First-principles data

In the lab, CoV2O6 (C2) shows a volume of 11.12 Å³/atom (diffraction). At the r2SCAN+U level, CoV2O6 (cobalt(II) metavanadate) (space group #60) shows a volume of 10.0 Å³/atom.

At the r2SCAN level, Ba4Nb3O10 (space group I4/mmm) shows a volume of 14.8 Å³/atom.